Simulation summary

HLE17 predicts that sulfur mononitride (space group P21/c) (at 3 GPa) (remark: doubtful: a label or description may not fit the structure that was computed) has a calculated direct band gap of 2.850 eV.
DFT-PBEsol predicts that SrPbCdO2Br2 (space group Cm) (on the lattice of BaPbCdO2Br2) has a calculated direct band gap of 2.765 eV.
DD-RSH-CAM predicts that YCO (space group C2/m) has a calculated direct band gap of 5.153 eV.
TM gives gallium orthoarsenate (space group F-43m) a calculated direct band gap of 2.879 eV.
B3LYP predicts that CsAlSe3 (space group Cc) (+1.6% biaxial strain in the (001) plane) has a calculated direct band gap of 3.182 eV.
DFT-HSE06 predicts that Ba2Bi2O2S3 (space group C2/m) has a calculated direct band gap of 2.333 eV.
MVS predicts that CuZn2GaTe4 (space group I-42m) (+1.6% biaxial strain in the (100) plane) has a calculated direct band gap of 1.944 eV.
AM05 predicts that GaGeO3 (space group P-31m) (-3.6% uniaxial strain along [11-20], other dimensions held) has a calculated direct band gap of 2.880 eV.
DFT (LDA) predicts that CaPbC4N4S4 (space group C2) has a calculated direct band gap of 2.756 eV.
DFT-r2SCAN predicts that ordered In0.5Ga0.25Al0.25P0.75As0.25 (space group Cm) has a calculated direct band gap of 1.420 eV.
DFT-r2SCAN predicts that RaSr2Se3 (space group P-3m1) (-1% biaxial strain in the (11-20) plane) has a calculated direct band gap of 2.888 eV.
DFT-HSE06 gives ordered BaTeSe0.5S0.5 (space group P1) (+2.4% biaxial strain in the (001) plane, other dimensions held) a calculated direct band gap of 1.649 eV, a total energy per atom referenced to zero strain of 8.514 meV per atom and a mean biaxial stress (tension positive) of 1.437 GPa.
PBE0 gives ordered ZnS0.4Se0.2Te0.4 (space group R3m) a calculated direct band gap of 1.989 eV.
TPSSh gives KLiMgS2 (space group I-4m2) a calculated direct band gap of 4.362 eV.
WC gives LiBSe2 (space group I-42d) (at 4.5 GPa) a calculated direct band gap of 1.639 eV.
DFT-HSE06 gives InAlP2 (space group P3m1) (+1.5% biaxial strain in the (0001) plane) a calculated direct band gap of 2.275 eV. When In0.5Al0.5P (zincblende random alloy, F-43m) is measured, the smallest direct gap is 2.6 eV (film, low-temperature optical absorption).
mBEEF predicts that ordered Hg0.4Cd0.6S0.8Se0.2 (space group R3m) (on the lattice of Hg2Zn3S4Se) has a calculated direct band gap of 0.542 eV.
DFT-r2SCAN gives ordered In0.25Ga0.5Al0.25P (space group I-42m) a calculated direct band gap of 1.927 eV.
DFT-HSE06 gives Cu2ZnI4 (space group I-42m) a calculated direct band gap of 3.074 eV. In the lab, Cu2ZnI4 (I-42m) shows a band gap of 3.1 eV (film, optical absorption).
evGW@r2SCAN gives LaAlF6 (space group Fm-3m) a calculated direct band gap of 12.27 eV.
DFT-r2SCAN gives ordered GaSb0.75P0.25 (space group P-43m) (-1.5% uniaxial strain along [111]) (remark: doubtful: the gap is so narrow that the bands may be crossed or inverted) a calculated direct band gap of 0.438 eV.
r2SCAN+rVV10 predicts that Ge2Bi2STe4 (space group R3m) has a calculated direct band gap of 1.019 eV.
DFT-PBEsol predicts that MgS (space group F-43m) has a calculated direct band gap of 3.329 eV.
DFT-HSE06 gives CrSnO4 (space group P213) a calculated direct band gap of 3.030 eV and a mh* (harmonic average over directions) of 2.717 mₑ.
AK13 gives K2TlAsCl6 (space group R3) (+0.8% biaxial strain in the (11-20) plane) (remark: doubtful: the cells may differ in a second way, such as a distortion that only some of them made, so their differences needn't come from the stated change) a calculated direct band gap of 3.220 eV.
DFT-HSE06 gives Cs2Al2As2S (space group C2/m) a calculated direct band gap of 2.447 eV.
DFT-r2SCAN gives bismuth niobate (space group C2/c) (+2% biaxial strain in the (001) plane) a calculated direct band gap of 3.210 eV. In experiments on BiNbO4 (P-1), the optical gap is 3.36 eV (at an unstated temperature, by diffuse reflectance, on a polycrystal).
DFT-r2SCAN predicts that ordered GaP0.5As0.5 (space group P3m1) (-0.5% biaxial strain in the (0001) plane) has a calculated direct band gap of 1.352 eV. In the lab, GaP0.5As0.5 (alloy, F-43m) shows a smallest direct gap of 2.04 eV (polycrystal, 1e+17 carriers per cm³, 300 K, electroreflectance).
SOGGA gives GaAl2BN4 (space group I-4) a calculated direct band gap of 2.885 eV.
r2SCAN+SOC predicts that CaAg2Se2 (space group P-3m1) has a calculated direct band gap of 0.949 eV.
DD-r2SCANH predicts that BaAg2O2 (space group I41/amd) has a calculated direct band gap of 3.554 eV.
DFT-r2SCAN gives ordered Zn0.75Cd0.25S0.25Se0.5Te0.25 (space group P1) (+1.6% uniaxial strain along [001], other dimensions held) a calculated direct band gap of 1.440 eV.